| Formula | Symmetry | System | Method | Remark | Result | experimental value |
|---|---|---|---|---|---|---|
| BiSeI | Pnma | (010) surface, 8.5 Å film | r2SCAN meta-GGA | - | calculated smallest direct gap 2.228 eV | BiSeI (Pnma): smallest direct gap = 1.39 eV (film, room-temperature photoluminescence peak) |
| RhRu | P-6m2 | (11-20) facet, 4.0 Å film | DFT (PBEsol) | - | surface energy 3.25 J/m² | - |
| L12 Pb3Na | - | (111) facet, 16.8 Å film | DFT (PBEsol) | - | calculated energy gap 0.00 eV | bulk Pb3Na (cubic, Pm-3m): band gap = 0 eV (a metal, no gap) |
| Ni4AgCuSn2 | R-3m | neutral Ni-on-Cu antisite, 32-atom cell, from the pure elements | MACE-MPA-0 (machine-learned potential) | - | defect formation enthalpy ΔHf 0.09 eV | - |
| W2MoGe2Si4 | Cm | Al substituting for Si (next to 2 Ge, 3 Mo, 3 Si and 2 W), 1 in 12 | DFT (PBEsol) | - | substitution energy E_sub 0.20 eV | - |
| rhombohedral BiI3 | - | two-dimensional structure, 1 layer | DFT-LDA | - | E_vac − E_VBM 6.71 eV | BiI3 (R-3): ionisation energy = 6 eV (film, ultraviolet photoelectron spectroscopy) |
| NbScLi3NaN4 | Pm | - | DFT (PBEsol) | doubtful | direction-averaged hole mass mh (harmonic mean) 0.660 m₀ | - |
| WGeSi | Cmcm | (010) surface, 16.1 Å film | DFT (PBE) | - | vacuum work function 4.31 eV | - |
| η-AuSn4 | Ccce | (001) surface, 10.0 Å film | DFT (PBE) | - | mean density of states in a window of roughly ±0.2 eV centred on EF 0.458 states/eV per atom | - |
| BiGaNi2 | Pmn21 | (100) facet, 6.1 Å film | DFT (PBE) | doubtful: the k-mesh, or the interpolation on it, may be too coarse | mean density of states in a window of roughly ±0.2 eV centred on EF 0.722 states/eV per atom | - |
| HgSe | - | (110) film, about 9 Å thick | DFT (PBEsol) | - | E_vac − E_VBM 5.29 eV | - |
| HfSn2S6 | R-3 | - | DFT (PBE) | - | electron effective mass 0.47 m₀ | - |
| ordered Zr0.5Ti0.5O2 | Pmc21 | Cl incorporated on the O sublattice (next to 1 Ti and 2 Zr), 1 in 16 | MACE-MPA-0 (machine-learned potential) | doubtful | substitution energy E_sub 2.85 eV | - |
| ordered Ta1.5Nb1.5Sn | Pmm2 | - | DFT (PBEsol) | doubtful | mean density of states in a window of roughly ±0.4 eV centred on EF 0.960 states/eV per atom | - |
| ordered Sn0.25Ge0.25Si0.5O2 | C2 | - | DFT (PBEsol) | - | mean nearest-neighbour (NN) distance of tin for a coordination number of 4 1.943 Å; mean nearest-neighbour (NN) distance of germanium for a coordination number of 4 1.744 Å | - |
| CoRh | R-3m | (11-20) facet, 7.8 Å film | DFT (PBEsol) | - | surface energy 2.63 J/m² | - |
| Co | - | (001) film, about 10 Å thick, with Pt for the outermost Co | DFT-LDA | doubtful | mean density of states in a window of roughly ±0.2 eV centred on EF 1.211 states/eV per atom; electron spin polarization in an energy window around EF -59.36 %; max. atomic spin moment ms 1.734 μB | - |
| SnPtS4 | Imma | (110) surface, 5.1 Å film | PBE0@PBE | - | EA 5.01 eV | - |
| TiBrCl | P4/nmm | (100) facet, 11.0 Å film | DFT-LDA | - | net magnetization 0.67 μB/atom | - |
| Ga4In2P3As3 | Cm | - | DFT (PBE) | - | formation enthalpy -0.32 eV atom⁻¹ | - |
| FeB-type TiSi | Pnma | (001) facet, 5.0 Å film | DFT (PBE) | - | average distance from each atom to its closest neighbor 2.472 Å; vertical distance between the film's topmost and bottommost nuclei 4.351 Å; separation of the closest pair of atoms 2.386 Å | - |
| TiYGe | P4/nmm | (100) facet, 6.0 Å film | DFT-LDA | - | vacuum work function 3.69 eV | - |
| PtS2 | P-3m1 | two-dimensional structure, 2 layers | r2SCAN meta-GGA | - | EA 4.81 eV | - |
| AlY3Sc2N6 | P2/m | neutral Y vacancy defect (site 1 of 2), 24-atom cell | HSE06 hybrid DFT | - | calculated largest gap near EF 0.788 eV; calculated gap between the highest occupied and lowest unoccupied levels 0.000 eV; cell spin magnetic moment 3 μB; max. atomic spin moment ms 0.365 μB | - |
| ordered Mg0.5Zn0.5Se | P3m1 | - | r2SCAN meta-GGA | - | unit-cell edge length a 4.103 Å; c-axis lattice parameter 6.726 Å | - |
| ordered SnS1.75Se0.25 | Cm | two-dimensional structure, 2 layers | PBE+D3 | doubtful | EA 5.62 eV | - |
| SnSi2Ge3 | P3m1 | In incorporated on the Si sublattice (site 2 of 2), 1 in 8 | DFT (PBEsol) | - | unit-cell edge length a 4.075 Å; c-axis lattice parameter 10.06 Å; doped-site bond distance d_avg, averaged over the 4 nearest neighbours 2.571 Å; volumetric strain based on volume per atom 1.964 % | - |
| BaS2 | Cmcm | (001) facet, 12.0 Å film | PBE+D3(BJ) | - | surface energy 0.52 J/m² | - |
| ordered ScGa0.5Al0.5O3 | R3 | neutral Al-on-Sc antisite (site 2 of 2), 40-atom cell, from the pure elements | DFT (PBEsol) | - | defect formation enthalpy ΔHf 1.52 eV | - |
| Al5ScN6 | C2/m | (010) facet, 8.8 Å film | rev-vdW-DF2 | - | calculated smallest direct gap 0.815 eV | - |
| Si6CGe5 | P3m1 | Sb substituting for Ge (site 1 of 5), 1 in 15 | DFT (PBEsol) | doubtful: it includes the strain energy of another functional's geometry | substitution energy E_sub 0.95 eV | - |
| In3As2Sb | I-4m2 | - | DFT (PBEsol) | - | unit-cell edge length a 4.418 Å; c-axis lattice parameter 18.64 Å | - |